DFT-HSE06 predicts that V₂RhSi₂ (vanadium rhodium silicide) in P4/mbm (constrained to the Ti₂RhSi₂ lattice) has a calculated E_gap of 0.0 eV. DFT-HSE06 gives HfTaAlC (hafnium tantalum aluminum carbide) in P-6m2 a calculated E_gap of 0.0 eV. BLYP predicts that Y₃Au₂Si (yttrium gold silicide) in P4/mmm (constrained to the Y₃Au₂Ga lattice) has an electronic density of states near the Fermi level (within about 0.2 eV) of 0.839 states/eV per atom. PET-MAD-S 1.6 (machine-learned potential) predicts that Pb₄C₃Ge in I-42m has a formation energy from the elements of 1.2 eV atom⁻¹. HSE12 gives CsRbNa2S2 in P4mm a calculated minimum direct energy gap of 3.793 eV. MACE-MPA-0 (machine-learned potential) gives Mg₅NbO₆ (magnesium niobium oxide) in C2/m a V/N of 10 Å³ per atom. HLE17 gives Ba2LaRuO6 in R-3 (+1.5% biaxial strain in the (0001) plane, other dimensions held) (remark: not the ground state) a calculated E_gap of 1.3 eV. r²SCAN+D3(BJ) gives Zr₂SSe₂Te in Cm (-1% axial strain in the [010] direction) a distance from zirconium to the furthest atom in its first coordination sphere of 2.900 Å and a strain averaged over the two transverse directions of 0.173 %. HISS predicts that PtAu₂ intermetallic in Cmcm has an electronic density of states near the Fermi level (within about 0.2 eV) of 0.222 states/eV per atom. HSE06+D3(BJ) predicts that 1T-TiTe2 in P-3m1 (+0.5% uniaxial strain along [1-100]) has an electronic density of states near the Fermi level (within about 0.2 eV) of 0.321 states/eV per atom, an average Fermi velocity of 5.375 10⁵ m/s, a strain energy of 0.181 meV atom⁻¹ and an applied uniaxial stress (σ > 0 for tension) of 0.495 GPa. DFT-r2SCAN predicts that germanium disulfide (GeS₂) in I-42d (under biaxial strain of +1.2% in the (110) plane) has a V/N of 25 Å³ per atom. In the lab, unstrained GeS2 (I-42d) shows a volume of 22.88 Å³/atom (diffraction). PET-OMat-S (machine-learned potential) gives Pb₃Si₂ (lead silicide) in R-3m a bulk modulus of 38 GPa. PET-OMat-S (machine-learned potential) gives Mg₂RhAu₄ intermetallic in I4/mmm a formation energy from the elements of -0.4 eV atom⁻¹. DFT-PBEsol gives NbZrN (niobium zirconium nitride) in P4/nmm an isotropic Poisson ratio (VRH) of 0.335, a longitudinal sound velocity vl (polycrystalline) of 6.297 km/s, an aggregate shear-wave velocity VS of 3.135 km/s and a θD from elastic constants of 429.5 K. DFT-HSE06 gives Ba₃Al₂WO₉ (barium aluminum tungsten oxide) in P-3m1 a calculated minimum direct energy gap of 3.950 eV. DFT-PBEsol predicts that ordered YSn₀.₂₅Ge₀.₇₅ in Cm has an electronic density of states near the Fermi level (within about 0.4 eV) of 0.523 states/eV per atom, a highest phonon frequency at q = 0 for the cell used in the calculation of 214.4 cm-1 and a mixing enthalpy with respect to Cmcm YSn and Cmcm YGe of 27.77 meV atom⁻¹.